First-principles data

crystal & space group & case & method & result & expt. \\
\hline
B3 magnesium sulfide & - & - & PBE+D3(BJ) & G$_{VRH}$ 18.55 GPa; E$_{Hill}$ 50.49 GPa; elastic tensor component C$_{11}$ 73.17 GPa; elastic tensor component C$_{12}$ 54.20 GPa; elastic tensor component C$_{44}$ 28.99 GPa & - \\
In6PAs3Sb2 & P3m1 & - & PET-MAD-S 1.6 (machine-learned potential) & G$_{VRH}$ 23.27 GPa; E$_{Hill}$ 60.69 GPa; elastic tensor component C$_{11}$ 87.03 GPa; elastic tensor component C$_{12}$ 35.48 GPa; elastic tensor component C$_{13}$ 30.94 GPa; elastic tensor component C$_{33}$ 95.82 GPa & - \\
hexagonal diamond tin & - & - & GFN1-xTB (tight binding) & G$_{VRH}$ 21.08 GPa; E$_{Hill}$ 56.38 GPa; elastic tensor component C$_{11}$ 89.00 GPa; elastic tensor component C$_{12}$ 47.24 GPa; elastic tensor component C$_{13}$ 37.62 GPa; elastic tensor component C$_{33}$ 97.43 GPa & Sn (I41/amd): shear modulus = 20.8 GPa, Young's modulus = 44.3 GPa (298 K) \\
wurtzite zinc selenide & - & - & Stillinger-Weber (force field) & G$_{VRH}$ 27.08 GPa; E$_{Hill}$ 71.01 GPa; elastic tensor component C$_{11}$ 100.5 GPa; elastic tensor component C$_{12}$ 45.31 GPa; elastic tensor component C$_{13}$ 42.39 GPa; elastic tensor component C$_{33}$ 103.1 GPa & ZnSe (F-43m): shear modulus = 29.1 GPa, Young's modulus = 70.3 GPa \\
TiWNb2Co8 & P3m1 & - & SevenNet-0 (machine-learned potential) & G$_{VRH}$ 49.60 GPa; E$_{Hill}$ 138.1 GPa; elastic tensor component C$_{11}$ 302.6 GPa; elastic tensor component C$_{12}$ 178.5 GPa; elastic tensor component C$_{13}$ 165.0 GPa; elastic tensor component C$_{33}$ 295.5 GPa & - \\
MnFe$_2$ & P$\bar{3}$m1, no. 164 & - & PET-OMat-S (machine-learned potential) & G$_{VRH}$ 55.77 GPa; E$_{Hill}$ 130.9 GPa; elastic tensor component C$_{11}$ 195.8 GPa; elastic tensor component C$_{12}$ 29.79 GPa; elastic tensor component C$_{13}$ -20.85 GPa; elastic tensor component C$_{33}$ 234.7 GPa & - \\
In4Ga4P3As5 & P3m1 & - & MACE-MPA-0 (machine-learned potential) & G$_{VRH}$ 26.92 GPa; E$_{Hill}$ 70.13 GPa; elastic tensor component C$_{11}$ 93.43 GPa; elastic tensor component C$_{12}$ 45.50 GPa; elastic tensor component C$_{13}$ 33.09 GPa; elastic tensor component C$_{33}$ 124.2 GPa & - \\
Na$_2$Ag$_2$SeTe & P4mm, no. 99 & - & r²SCAN+D3(BJ) & G$_{VRH}$ 17.06 GPa; E$_{Hill}$ 44.79 GPa; elastic tensor component C$_{11}$ 72.58 GPa; elastic tensor component C$_{12}$ 16.00 GPa; elastic tensor component C$_{13}$ 29.20 GPa & - \\
ordered In$_{0.75}$Ga$_{0.25}$Te & P3m1, no. 156 & - & MACE-MPA-0+D3(BJ) (machine-learned potential) & G$_{VRH}$ 12.20 GPa; E$_{Hill}$ 30.99 GPa; elastic tensor component C$_{11}$ 52.16 GPa; elastic tensor component C$_{12}$ 20.45 GPa; elastic tensor component C$_{13}$ 9.18 GPa; elastic tensor component C$_{33}$ 31.23 GPa & - \\
InGa2P3 & P63mc & - & PET-OMat-S+D3(BJ) (machine-learned potential) & G$_{VRH}$ 40.08 GPa; E$_{Hill}$ 102.0 GPa; elastic tensor component C$_{11}$ 130.0 GPa; elastic tensor component C$_{12}$ 52.66 GPa; elastic tensor component C$_{13}$ 36.78 GPa; elastic tensor component C$_{33}$ 163.3 GPa & - \\
3C-silicon carbide & F$\bar{4}$3m, no. 216 & - & GFN1-xTB (tight binding) & G$_{VRH}$ 137.3 GPa; E$_{Hill}$ 336.7 GPa; relative energy vs. the wurtzite polymorph -40.90 meV atom⁻¹; polycrystalline Poisson's ratio ν (Hill average) 0.226; Vickers hardness predicted by an empirical model 20.74 GPa & shear modulus = 186 GPa (β), Young's modulus = 440 GPa (3C), Poisson's ratio = 0.16 (beta, ceramic, sintered, about 93% dense), microindentation hardness = 25.5 GPa (β) \\
B$_2$Al$_2$P$_3$As & Amm2, no. 38 & - & PET-OMat-S (machine-learned potential) & G$_{VRH}$ 68.45 GPa; E$_{Hill}$ 169.0 GPa; polycrystalline Poisson's ratio ν (Hill average) 0.234; Vickers hardness predicted by an empirical model 10.34 GPa; aggregate compressional wave velocity V$_P$ 8.063 km s⁻¹; polycrystalline transverse sound velocity 4.748 km s⁻¹ & - \\
ordered PbS$_{0.5}$Se$_{0.5}$ & R$\bar{3}$m, no. 166 & constrained to the Sn$_2$SSe lattice & PET-MAD-S 1.6 (machine-learned potential) & G$_{VRH}$ 28.54 GPa; E$_{Hill}$ 75.54 GPa; elastic tensor component C$_{11}$ 109.2 GPa; elastic tensor component C$_{12}$ 42.85 GPa; elastic tensor component C$_{13}$ 62.29 GPa; elastic tensor component C$_{33}$ 88.34 GPa & - \\
Rb$_4$SnS$_4$ & P$\bar{4}$3m, no. 215 & constrained to the Cs$_4$SnS$_4$ lattice & PET-MAD-S 1.6 (machine-learned potential) & G$_{VRH}$ 8.15 GPa; E$_{Hill}$ 17.19 GPa; elastic tensor component C$_{11}$ 17.24 GPa; elastic tensor component C$_{12}$ 1.03 GPa; elastic tensor component C$_{44}$ 8.18 GPa & - \\
CSi3 & P-4m2 & - & GFN1-xTB (tight binding) & G$_{VRH}$ 67.27 GPa; E$_{Hill}$ 171.9 GPa; elastic tensor component C$_{11}$ 221.1 GPa; elastic tensor component C$_{12}$ 73.86 GPa; elastic tensor component C$_{13}$ 94.67 GPa; elastic tensor component C$_{33}$ 192.3 GPa & - \\
CuTaO$_3$ & R$\bar{3}$c, no. 167 & - & PBEsol & G$_{VRH}$ 56.45 GPa; E$_{Hill}$ 156.9 GPa; maximum zone-centre vibrational frequency of the computational cell 831.7 cm⁻¹; polycrystalline Poisson's ratio ν (Hill average) 0.390; aggregate compressional wave velocity V$_P$ 5.944 km s⁻¹; polycrystalline transverse sound velocity 2.523 km s⁻¹ & - \\
NaLi5Bi2 & P3m1 & - & r2SCAN & G$_{VRH}$ 19.08 GPa; E$_{Hill}$ 45.43 GPa; elastic tensor component C$_{11}$ 59.81 GPa; elastic tensor component C$_{12}$ 12.74 GPa; elastic tensor component C$_{13}$ 5.60 GPa & - \\
Fe$_2$CoPt$_2$Ru$_3$ & Pmm2, no. 25 & - & PET-OMat-S (machine-learned potential) & G$_{VRH}$ 127.3 GPa; E$_{Hill}$ 297.2 GPa & - \\
ordered In$_{0.5}$Ga$_{0.5}$Se & P$\bar{6}$m2, no. 187 & - & r²SCAN+D3(BJ) & G$_{VRH}$ 18.38 GPa; E$_{Hill}$ 46.37 GPa; elastic tensor component C$_{11}$ 84.92 GPa; elastic tensor component C$_{12}$ 24.80 GPa; elastic tensor component C$_{13}$ 11.40 GPa & - \\
PdFeCoNi & Pmm2, no. 25 & - & MACE-MPA-0 (machine-learned potential) & G$_{VRH}$ 65.55 GPa; E$_{Hill}$ 173.6 GPa; polycrystalline Poisson's ratio ν (Hill average) 0.324; aggregate compressional wave velocity V$_P$ 5.206 km s⁻¹; polycrystalline transverse sound velocity 2.656 km s⁻¹; elastic-constant Debye temperature T$_D$ 381.7 K & - \\
Ga$_4$PbSi & R3m, no. 160 & - & MACE-MPA-0 (machine-learned potential) & G$_{VRH}$ 6.31 GPa; E$_{Hill}$ 18.01 GPa; elastic tensor component C$_{11}$ 46.68 GPa; elastic tensor component C$_{12}$ 34.06 GPa; elastic tensor component C$_{13}$ 39.48 GPa; elastic tensor component C$_{33}$ 46.57 GPa & - \\
fcc copper & - & - & GFN1-xTB (tight binding) & G$_{VRH}$ 20.13 GPa; E$_{Hill}$ 55.26 GPa; elastic tensor component C$_{11}$ 89.12 GPa; elastic tensor component C$_{12}$ 63.75 GPa; elastic tensor component C$_{44}$ 27.44 GPa; polycrystalline Poisson's ratio ν (Hill average) 0.372 & shear modulus = 44 GPa (fcc), Young's modulus = 117 GPa (fcc), C11 = 168.4 GPa (cubic, single crystal, 298 K), C12 = 122.1 GPa (fcc), C44 = 75 GPa (cubic, single crystal, 298 K), Poisson's ratio = 0.34 (fcc, 293 K) \\
ordered Sc$_{0.5}$Ga$_{0.5}$N & P4/mmm, no. 123 & - & PBEsol & G$_{VRH}$ 142.5 GPa; E$_{Hill}$ 348.9 GPa; elastic tensor component C$_{11}$ 432.6 GPa; elastic tensor component C$_{12}$ 72.01 GPa; elastic tensor component C$_{13}$ 135.0 GPa; elastic tensor component C$_{33}$ 348.3 GPa & - \\
FeCo8Ni & P3m1 & - & EAM (force field) & G$_{VRH}$ 62.70 GPa; E$_{Hill}$ 168.5 GPa; elastic tensor component C$_{11}$ 258.0 GPa; elastic tensor component C$_{12}$ 158.3 GPa; elastic tensor component C$_{13}$ 111.2 GPa; elastic tensor component C$_{33}$ 338.3 GPa & - \\
norsethite BaMgC$_2$O$_6$ & R$\bar{3}$m, no. 166 & - & PBEsol & G$_{VRH}$ 34.95 GPa; E$_{Hill}$ 91.54 GPa; elastic tensor component C$_{11}$ 198.7 GPa; elastic tensor component C$_{12}$ 65.86 GPa; elastic tensor component C$_{13}$ 42.80 GPa & - \\
chalcopyrite MgSiP2 & I-42d & - & PBEsol & G$_{VRH}$ 32.04 GPa; E$_{Hill}$ 84.22 GPa; elastic tensor component C$_{11}$ 123.8 GPa; elastic tensor component C$_{12}$ 54.75 GPa; elastic tensor component C$_{13}$ 65.45 GPa & - \\
B$_3$N$_2$P & Imm2, no. 44 & - & PET-MAD-S 1.6 (machine-learned potential) & G$_{VRH}$ 231.3 GPa; E$_{Hill}$ 532.7 GPa & - \\
Co$_5$Ag$_6$Al & P3m1, no. 156 & - & PET-OMat-S (machine-learned potential) & G$_{VRH}$ 34.74 GPa; E$_{Hill}$ 94.72 GPa; elastic tensor component C$_{11}$ 174.2 GPa; elastic tensor component C$_{12}$ 104.1 GPa; elastic tensor component C$_{13}$ 76.20 GPa; elastic tensor component C$_{33}$ 178.6 GPa & - \\
NaScBi2As2 & Pmm2 & - & PET-OMat-S (machine-learned potential) & G$_{VRH}$ 14.44 GPa; E$_{Hill}$ 37.92 GPa; polycrystalline Poisson's ratio ν (Hill average) 0.313; aggregate compressional wave velocity V$_P$ 2.809 km s⁻¹; polycrystalline transverse sound velocity 1.465 km s⁻¹; elastic-constant Debye temperature T$_D$ 164.4 K & - \\
chalcopyrite cadmium tin arsenide & - & - & PBE+D3(BJ) & G$_{VRH}$ 22.54 GPa; E$_{Hill}$ 59.13 GPa; elastic tensor component C$_{11}$ 71.94 GPa; elastic tensor component C$_{12}$ 43.08 GPa; elastic tensor component C$_{13}$ 42.63 GPa; elastic tensor component C$_{33}$ 69.93 GPa & Young's modulus = 75.3 GPa \\
L12 ScGa$_3$ & - & - & PBE & G$_{VRH}$ 35.97 GPa; E$_{Hill}$ 92.54 GPa; elastic tensor component C$_{11}$ 125.7 GPa; elastic tensor component C$_{12}$ 45.50 GPa; elastic tensor component C$_{44}$ 33.45 GPa; polycrystalline Poisson's ratio ν (Hill average) 0.286 & - \\
Cd$_2$HgZn$_3$Se$_6$ & P3m1, no. 156 & - & Stillinger-Weber (force field) & G$_{VRH}$ 27.33 GPa; E$_{Hill}$ 71.16 GPa; elastic tensor component C$_{11}$ 108.1 GPa; elastic tensor component C$_{12}$ 44.50 GPa; elastic tensor component C$_{13}$ 35.92 GPa; elastic tensor component C$_{33}$ 92.70 GPa & - \\